Simulation summary

Cr1 Mo7 N8 in Cm, monoclinic, -1% biaxial strain in the (001) plane / DFT-PBE / volume 9.8 Å³/atom
Bi2 Li1 O6 Rb1 in R32, rhombohedral / SevenNet-0+D3(BJ) (machine-learned potential) / formation enthalpy -1.15 eV per atom
O6 Sn1 Sr2 Ti1 in Fm-3m, cubic / DFT-PBE / a-axis length 8.054 Å / volumetric mass density 5.566 g cm⁻³ / average nearest-neighbour interatomic distance 2.151 Å
CoNiCuIn in F-43m / RPBE / formation enthalpy 0.16 eV per atom
As1 In3 P1 Sb1 in Cm, monoclinic, +1.2% biaxial strain in the (100) plane / DFT-PBE / volume 31.6 Å³/atom
Al2 I1 N1 in P-6m2, hexagonal / r2SCAN+rVV10 / volumetric mass density 3.913 g cm⁻³ / average nearest-neighbour interatomic distance 2.399 Å / a-axis length 3.203 Å / c-axis length 18.62 Å / d$_{avg}$ (Al site to first-shell neighbours) 2.089 Å
Cd1 S2 Sn1 in P4/mmm, tetragonal, on the lattice of SnGeS2 / DFT-PBEsol / DOS near E$_F$ (about ±0.2 eV) 0.190 states/eV per atom
magnesium germanium nitride in R-3m, rhombohedral, -2% biaxial strain in the (0001) plane / MACE-MPA-0+D3(BJ) (machine-learned potential) / frequency of the lowest Γ-point optical mode (negative values denote imaginary frequencies) 208.5 1/cm
ordered GaSe$_{0.5}$S$_{0.5}$, nanosheet / hybrid DFT (HSE06) (remark: doubtful) / E$_{vac}$ − E$_{VBM}$ 6.70 eV
chalcopyrite silver indium selenide in I-42d, tetragonal / DFT-PBEsol / a-axis length 6.061 Å / c-axis length 11.87 Å / volumetric mass density 5.796 g cm⁻³ / average nearest-neighbour interatomic distance 2.606 Å / shortest bond length from Ag to its first coordination sphere 2.606 Å / maximum first-shell bond length around silver 2.606 Å; vs experiment: a = 6.09, c = 11.67 Å (chalcopyrite), density = 5.8 g/cm³ (chalcopyrite)
MgNiCr3O8 in P21 / PBE+U / magnetization M 0.31 Bohr magnetons per atom
C1 Ni2 S1 W2 in Pmn2$_1$, orthorhombic / SevenNet-0 (machine-learned potential) (remark: without LO-TO splitting) / highest optical phonon frequency at Γ 570 1/cm
O6 Sr1 Ti2 Zr1 in P4/mmm, tetragonal / MACE-MPA-0 (machine-learned potential) / volume 11.8 Å³/atom
LiCoSc2 in Fm-3m / DFT (r2SCAN) / volume 16.5 Å³/atom
Ga2 In1 O6 Sc1 in R3, rhombohedral / PBE0 / calculated lowest direct bandgap 5.446 eV
Fe1 Mn1 in Pm-3m, cubic / DFT (LDA) / magnetization M 1.47 Bohr magnetons per atom
In1 O2 Ta1 in R-3m, rhombohedral, at 10 GPa / PET-OMAD-S (machine-learned potential) / volume 13.1 Å³/atom
tantalum dioxyfluoride in P4/mmm, tetragonal / GW (G0W0@PBE) / calculated lowest direct bandgap 4.074 eV; vs experiment: TaO2F (Pm-3m): optical gap = 4.1 eV (powder, diffuse reflectance)
Al2 Co1 Ni1 in P4/mmm, tetragonal, -1.2% biaxial strain in the (110) plane / SevenNet-0 (machine-learned potential) / volume 11.8 Å³/atom
Cd2 Mg1 Te5 Zn2 in R3m, rhombohedral / MACE-MPA-0 (machine-learned potential) / formation enthalpy -0.56 eV per atom
L12 MnNi$_3$ in Pm-3m, cubic, +0.5% biaxial strain in the (111) plane / DFT (r2SCAN) / magnetization M 1.38 Bohr magnetons per atom; vs experiment: unstrained MnNi3 (Cu3Au type, Pm-3m): saturation moment per atom = 1.1 μB (0 K, ordered state)
Ta1 W2 in Fmmm, orthorhombic, +2.4% biaxial strain in the (001) plane, other dimensions held / DFT-PBE (remark: without LO-TO splitting) / highest optical phonon frequency at Γ 175 1/cm
SiGeN2O in Cc, +2% uniaxial strain along [100], other dimensions held / DFT-PBE / CBM effective mass 0.42 m0
Co1 Ni1 O6 Sb2 in P4mm, tetragonal / BLYP / magnetization M 0.11 Bohr magnetons per atom
hexagonal iron(II) telluride in P6$_3$/mmc, hexagonal / DFT-PBE / volume 18.7 Å³/atom; vs experiment: volume = 17.67 Å³/atom (diffraction)
Cr2 Mo1 O9 in P4/mmm, tetragonal / revPBE / largest local magnetic moment (spin contribution) 0.296 μB
WGeTi in C2/m / MACE-MPA-0 (machine-learned potential) (remark: doubtful; without LO-TO splitting) / highest optical phonon frequency at Γ 250 1/cm
Ge7 Se1 Te6 in R3, rhombohedral / PET-MAD-S 1.6 (machine-learned potential) / volume 27.4 Å³/atom
Ge1 Hf1 O8 Si1 Zr1 in I-4, tetragonal, +3.38% shear strain between [110] and [001] / DFT-PBE / average nearest-neighbour interatomic distance 1.797 Å / shortest bond length from Ge to its first coordination sphere 1.786 Å / maximum first-shell bond length around germanium 1.789 Å
Hg1 Pb1 Se1 Te1 in Pmm2, orthorhombic / PBE0 (remark: doubtful: the step to a band edge, which was taken from another method's bands, may not hold here) / calculated bandgap energy 1.15 eV
GeSi3 in R3m, +2.4% biaxial strain in the (0001) plane / GFN1-xTB (tight binding) / volume 23.3 Å³/atom
Mg1 Ni1 Se2 in Cm, monoclinic / DFT-PBE / avg. NN distance at the Ni site (4 neighbors) 2.365 Å